[DFT-PBEsol] BiInSb₂Se₆ [Imm2, #44]: average volume per atom = 25 Å3/atom
[DFT-HSE06] CsKNaSb [P3̄m1, #164], uniaxial [112̄0] strain of -3%: average volume per atom = 42 Å3/atom
[r²SCAN+D3(BJ)] PbBrI [R3̄m, #166]: average volume per atom = 39 Å3/atom
[TPSS] Ta₂NbRe [Fm3̄m, #225]: average volume per atom = 17 Å3/atom
[DFT-r2SCAN] Ba₃Au₂Zn₂As₄ [P3̄m1, #164], uniaxial [11̄00] strain of +1.5%: average volume per atom = 26 Å3/atom
[SevenNet-0+D3(BJ) (machine-learned potential)] InAl₃Ga₃P₄Sb₃ [Cm, #8], biaxial ε∥ = -1.5%, (001) plane: average volume per atom = 24 Å3/atom
[GFN1-xTB (tight binding)] W [Pm-3n], +1% uniaxial strain along [110]: average volume per atom = 18 Å3/atom [observed: unstrained W (Pm-3n): volume 16.42 Å³/atom (diffraction)]
[PET-OMAD-S+D3(BJ) (machine-learned potential)] NaAuSe [F-43m]: average volume per atom = 20 Å3/atom
[PET-OMAD-S (machine-learned potential)] SrAgIn [Imm2]: average volume per atom = 27 Å3/atom
[r²SCAN+SOC] AuCuGa2Te4 [I-42m]: average volume per atom = 29 Å3/atom
[DFT-PBEsol] CaMn2As2 [P-3m1] (remark: not the ground state): average volume per atom = 18 Å3/atom
[DFT (LDA)] AsFCl2 [Cm], at 4.5 GPa: average volume per atom = 19 Å3/atom